Calculated properties

Within PET-OMat-S (machine-learned potential), AuInSn2 in P-3m1, No. 164 (remark: without LO-TO splitting) is found to have a highest Γ-point phonon frequency of 127 cm-1.

Fe6CoPt in P4/mmm, No. 123 was studied in SevenNet-l3i5 (machine-learned potential) (remark: without LO-TO splitting), where its highest Γ-point phonon frequency equals 285 cm-1.

Within PBE, WC-type molybdenum mononitride (-1.5% (0001) biaxial strain) (remark: without LO-TO splitting) is found to have a highest Γ-point phonon frequency of 502 cm-1.

Within PET-MAD-S 1.6 (machine-learned potential), B5N2As3 in Imm2, No. 44 (remark: without LO-TO splitting) is found to have a highest Γ-point phonon frequency of 949 cm-1.

Within PET-OMat-S (machine-learned potential), Zr2Ti2Ge3Si5 in C2 (remark: without LO-TO splitting) is found to have a highest Γ-point phonon frequency of 358 cm-1.

Experimentally, Sb2Te3 (rhombohedral, R-3m) at ambient pressure has a highest zone-centre phonon of 165 cm⁻¹ (Raman spectroscopy). Within PBE+D3(BJ), Sb2Te3 (diantimony tritelluride) in R-3m, No. 166 (under 3 GPa) (remark: without LO-TO splitting) is found to have a highest Γ-point phonon frequency of 174 cm-1.

L10 CuNi was studied in MEAM (force field) (remark: without LO-TO splitting), where its highest Γ-point phonon frequency equals 276 cm-1.

ordered In0.5Al0.5N in C2/m, No. 12 was studied in r²SCAN (remark: without LO-TO splitting), where its highest Γ-point phonon frequency equals 711 cm-1.

Measurements on Ge (P63/mmc) find a highest zone-centre phonon of 299 cm⁻¹ (4-layer polytype, powder, Raman). hexagonal-diamond germanium was studied in AM05 (remark: without LO-TO splitting), where its highest Γ-point phonon frequency equals 301 cm-1.

Within LDA, B2NP in P-6m2 (remark: without LO-TO splitting) is found to have a highest Γ-point phonon frequency of 1372 cm-1.

When WSSe (P3m1) is measured, the highest zone-centre phonon is 422 cm⁻¹ (film, 1 layer, 10 K, Raman). Within rev-vdW-DF2, 2H-WSSe (+2% (0001) biaxial strain) (remark: without LO-TO splitting) is found to have a highest Γ-point phonon frequency of 401 cm-1.

Measurements on unstrained GaN (P63mc) find a highest zone-centre phonon of 692 cm⁻¹ (300 K, inelastic x-ray scattering). Within PBEsol, hexagonal gallium mononitride (under biaxial strain of +2.4% in the (11-20) plane, other dimensions fixed) (remark: without LO-TO splitting) is found to have a highest Γ-point phonon frequency of 632 cm-1.

When CaS (Fm-3m) is measured, the highest zone-centre phonon is 229 cm⁻¹ (single crystal, infrared reflection). Within r²SCAN, rock-salt CaS in Fm-3m (remark: without LO-TO splitting) is found to have a highest Γ-point phonon frequency of 231 cm-1.

delta-hafnium(III) nitride was studied in SevenNet-0 (machine-learned potential) (remark: without LO-TO splitting), where its highest Γ-point phonon frequency equals 346 cm-1.

Within PBE, Ga3Al3P5As in Pmm2, No. 25 (remark: without LO-TO splitting) is found to have a highest Γ-point phonon frequency of 440 cm-1.

ThPb2 in P4/nmm, No. 129 was studied in PBEsol (remark: without LO-TO splitting), where its highest Γ-point phonon frequency equals 117 cm-1.